First-principles data

Within r2SCAN meta-GGA, an atomically thin sheet of TaRhTe4 (remark: doubtful: it includes the strain energy of another functional's geometry) is found to have a formation energy of -0.5 eV per atom.
Within PBE+D3, Al2PSb in R3m, #160 (under 2 GPa) is found to have a volume of 24 Å³ per atom.
SbAuPdSn in P3m1, #156 was studied in DFT (PBEsol), where its volume equals 21 Å³ per atom.
AlAs was studied in PBE+D3(BJ), where its volume equals 23 Å³ per atom. Experiment gives it a volume of 22.67 Å³/atom (diffraction).
An atomically thin sheet of SnGe3Se4 (ε_biax = -1.6% in plane) was studied in HSE06@PBE (remark: doubtful), where its ionization potential equals 4.4 eV.
Within MACE-MPA-0 (machine-learned potential), LiInO2 in P63/mmc is found to have a lowest optical phonon at the zone centre (negative if imaginary) of -147.1 cm⁻¹.
Al2B2N3Sb in Amm2, #38 (under 16 GPa) was studied in DFT (PBE), where its density of states within about 0.2 eV of the Fermi level equals 0.166 states/eV per atom.
Cs2CuBiBr6 in P4/mmm, #123 was studied in PET-MAD-S 1.6 (machine-learned potential), where its elastic constant C44 equals 9.82 GPa.
HfCo3Si4 in Pm, #6 was studied in DFT-LDA, where its density equals 8.111 g/cm³, its mean distance to the nearest neighbour equals 2.328 Å, its lattice constant a equals 5.356 Å, its lattice constant b equals 3.700 Å, its lattice constant c equals 9.798 Å and its β of the conventional cell equals 99.53 °.
CuAl2-type In2Cu was studied in revPBE, where its density of states within about 0.2 eV of the Fermi level equals 0.365 states/eV per atom.
Ni2GeSi in Pmn21, #31 (-1.2% strain applied along the [001] axis) was studied in PET-OMat-S (machine-learned potential), where its volume equals 13 Å³ per atom.
BiNbO4 in Pmn21, #31 was studied in SevenNet-0+D3(BJ) (machine-learned potential) (remark: doubtful: it relaxed to a cell whose proportions differ from the given one's by over 8%), where its volume equals 16 Å³ per atom. When BiNbO4 (P-1) is measured, the volume is 13.55 Å³/atom (diffraction).
A sheet of SbInSe2Te (+2% biaxial strain in its plane) was studied in DFT (PBEsol), where its mean distance to the nearest neighbour equals 2.853 Å, its height between the outermost atoms equals 6.464 Å, its shortest distance from Sb to its first shell of neighbours equals 2.809 Å and its longest distance from Sb to its first shell of neighbours equals 2.993 Å.
Within RPBE, rock-salt ZrN ((001) plane strained biaxially by -1.5%) is found to have a volume of 12 Å³ per atom. Experimentally, unstrained ZrN (Fm-3m) has a volume of 11.99 Å³/atom (diffraction).
Within DFT (PBEsol), Cu2Co2AsSb in P4mm, #99 (+1.5% strain applied along the [110] axis) is found to have a density of states within about 0.2 eV of the Fermi level of 0.845 states/eV per atom, a spin polarisation near the Fermi level of 4.66 % and a largest spin moment on one atom of 0.059 μB.
ZnSnN2 in P3m1, #156 was studied in PET-OMat-S (machine-learned potential), where its bulk modulus equals 124 GPa.
HfVN2 in P3m1, #156 was studied in MACE-MPA-0 (machine-learned potential), where its lowest optical phonon at the zone centre (negative if imaginary) equals 60.64 cm⁻¹.
Within DFT (PBE), KNaTa2O6 in P4/mmm, #123 ((110) plane strained biaxially by -2.4%) is found to have a lattice constant a of 3.991 Å, a lattice constant c of 7.814 Å, a density of 6.943 g/cm³, a mean distance to the nearest neighbour of 2.129 Å, a shortest distance from O to its first shell of neighbours of 1.936 Å and a longest distance from O to its first shell of neighbours of 1.996 Å.
Y2Sc3N5 in C2/m (+0.75% biaxial strain in the (001) plane) was studied in DFT (PBEsol), where its energy relative to the unstrained cell equals 1.719 meV/atom and its mean in-plane stress, positive in tension equals 3.094 GPa.
Mn3FeSi4 in R3, #146 was studied in DFT (PBEsol), where its net magnetic moment equals 0.3 μB per atom.
Within SevenNet-0 (machine-learned potential), NiAgSi4 in P4/mmm is found to have a formation energy of 0.0 eV per atom.
Within DFT (PBEsol), CoNi3Ge2Si2 in Pm, #6 is found to have a shortest distance from Co to its first shell of neighbours of 2.276 Å and a longest distance from Co to its first shell of neighbours of 2.823 Å.
CsInO2 in P63/mmc (at 4 GPa) was studied in DFT (PBEsol), where its lattice constant a equals 3.376 Å, its lattice constant c equals 13.02 Å, its density equals 7.226 g/cm³, its mean distance to the nearest neighbour equals 2.404 Å, its shortest distance from Cs to its first shell of neighbours equals 2.911 Å and its longest distance from Cs to its first shell of neighbours equals 2.911 Å.
Within r2SCAN meta-GGA, MgCdZnO3 in P21, #4 ((001) plane strained biaxially by -1.5%) is found to have a volume of 13 Å³ per atom.
SiGe7 in Cm, #8 (under 4 GPa) was studied in DFT (PBE), where its density of states within about 0.2 eV of the Fermi level equals 0.021 states/eV per atom.
Within PBE+U, Pb4FeTaO8 in Cmmm, #65 is found to have a largest spin moment on one atom of 4.144 μB.
Mn3CoB4 in Pm, #6 was studied in DFT (PBEsol), where its density of states within about 0.2 eV of the Fermi level equals 0.557 states/eV per atom, its spin polarisation near the Fermi level equals -18.58 % and its largest spin moment on one atom equals 1.796 μB.
Within Stillinger-Weber (force field), Zn5S2Se2Te in R3m, #160 ((10-10) plane strained biaxially by +2.4%) is found to have an energy relative to the unstrained cell of 11.05 meV/atom and a mean in-plane stress, positive in tension of 3.135 GPa.
Within PET-MAD-S 1.6 (machine-learned potential), PbSiGe2 in Pmm2, #25 is found to have a volume of 27 Å³ per atom.
SnCl4 in P2/c, #13 was studied in DFT (PBE) (remark: doubtful), where its hole mass (harmonic mean over directions) equals 1.918 m_e.
Pb3CdSe4 in C2/m (+3% biaxial strain in the (100) plane) was studied in DFT (PBE) (remark: doubtful), where its hole mass (harmonic mean over directions) equals 0.276 m_e.
Within DFT (PBE), AuCu3-type LaPd3 is found to have a longitudinal speed of sound in a polycrystal of 4.131 km/s, a transverse speed of sound in a polycrystal of 2.152 km/s and an elastic Debye temperature of 267.5 K.